Simulation summary

Task: estimate the LDA result for AlAgTa6 (space group Pm-3).
Answer: atomic volume 16.8 Å^3/atom

Q: What does GGA-PBEsol give for Co2PtGe6 (space group Immm)?
A: The atomic volume is 15.7 Å^3/atom.

Task: estimate the PET-OMat-S (machine-learned potential) result for CoAuCu (space group P3m1) (at 2.5 GPa).
Answer: atomic volume 13.7 Å^3/atom

Task: estimate the r²SCAN result for AuCs2PCl6 (space group P4/mmm).
Answer: atomic volume 27.7 Å^3/atom

Q: What does LDA give for Ge3Si (space group P3m1) (-1.5% biaxial strain in the (0001) plane)?
A: The atomic volume is 20.6 Å^3/atom.

Q: What does GGA-PBE give for CuPb2Tl2O6 (space group I4/mmm)?
A: The atomic volume is 15.5 Å^3/atom.

Task: estimate the GGA-PBEsol result for PbCdCa3Li3 (space group R-3m).
Answer: atomic volume 26.9 Å^3/atom

Q: What does PET-OMat-S (machine-learned potential) give for Ti4WC5 (space group R-3m) (+1.2% uniaxial strain along [0001])?
A: The atomic volume is 10.3 Å^3/atom.

Task: estimate the PET-MAD-S 1.6 (machine-learned potential) result for Pb2SSe (space group R-3m) (-0.75% biaxial strain in the (0001) plane).
Answer: atomic volume 28.0 Å^3/atom

In experiments on Al (Fm-3m), the volume is 16.60 Å³/atom (diffraction).
Task: estimate the PET-OMAD-S (machine-learned potential) result for Al (space group R-3c).
Answer: atomic volume 16.6 Å^3/atom

Experimentally, unstrained AlCl3 (C2/m) has a volume of 22.09 Å³/atom (diffraction).
Task: estimate the PBEsol+D3 result for AlCl3 (aluminium chloride) (space group C2/m) (-1% uniaxial strain along [010]).
Answer: atomic volume 20.8 Å^3/atom

Q: What does rigid-ion Morse (force field) give for SnZrBa2O6 (space group P4/mmm) (+1% uniaxial strain along [110])?
A: The atomic volume is 14.5 Å^3/atom.